At the AM05 level, pyrite-type palladium disulfide (Pa-3) shows a near-Fermi-level density of states (DOS, window half-width ≈ 0.4 eV) of 0.568 states/eV per atom. At the r2SCAN level, a free-standing 2D crystal of F12MnSb2 (in-plane uniaxial ε = +1.5%, ⊥ shortest lattice translation) shows a magnetization M of 0.33 μB per atom. According to rSCAN, In2LiPt (Fm-3m) has a mean atomic volume of 17.6 Å^3/atom. At the PBEsol+D3 level, γ-indium monoselenide (R3m) (under an applied pressure of 3 GPa) shows a theoretical band gap of 0.47 eV. Measurements on InSe (R3m) at ambient pressure find a band gap of 1.35 eV (at an unstated temperature, from exciton peaks in transmission). At the SevenNet-0 (machine-learned potential) level, 1T-vanadium ditelluride shows a formation energy of -0.35 eV per atom. According to PBE, C2HfTa (P4/mmm) has a mean atomic volume of 11.8 Å^3/atom. According to r2SCAN, L10 FeNi (P4/mmm) (-4.5% biaxial strain in (001), no Poisson relaxation) has a magnetization M of 1.66 μB per atom. Experimentally, unstrained Fe0.5Ni0.5 (alloy, Fm-3m) has a saturation moment per atom of 1.69 μB (experimental value quoted from Swartzendruber et al.). According to r2SCAN, AgSTeY (Pmm2) has a longest Ag–X distance (X = first-shell neighbor) of 2.898 Å.